DFT results

With HSE06, we obtain for CsRb2ReO4 in I-4 (+0.8% biaxial strain in the (001) plane) a volume per atom of 22.7 Å³/atom.

Calculations on rhombohedral MgTiO3 in R32, No. 155 with r2SCAN yield a volume per atom of 10.7 Å³/atom. Measurements on MgTiO3 (R-3) find a volume of 10.26 Å³/atom (diffraction).

With rVV10, we obtain for MoPdZn2 in P4/mmm a volume per atom of 15.0 Å³/atom.

Calculations on KIn2 in Imma with r2SCAN+SOC yield a volume per atom of 31.8 Å³/atom.

Calculations on rhombohedral KNbO3 in R3m with MACE-MPA-0+D3(BJ) (machine-learned potential) yield a volume per atom of 13.4 Å³/atom. In experiments on KNbO3 (P4mm), the volume is 12.98 Å³/atom (diffraction).

With HSE06, we obtain for monoclinic SrCaTi2SnO8 in Cm, No. 8 a volume per atom of 13.4 Å³/atom.

With PET-OMat-S (machine-learned potential), we obtain for ZrAg2In in P2/m a volume per atom of 20.6 Å³/atom.

Calculations on RbNaZnO2 in I4mm with PBEsol yield a volume per atom of 19.5 Å³/atom.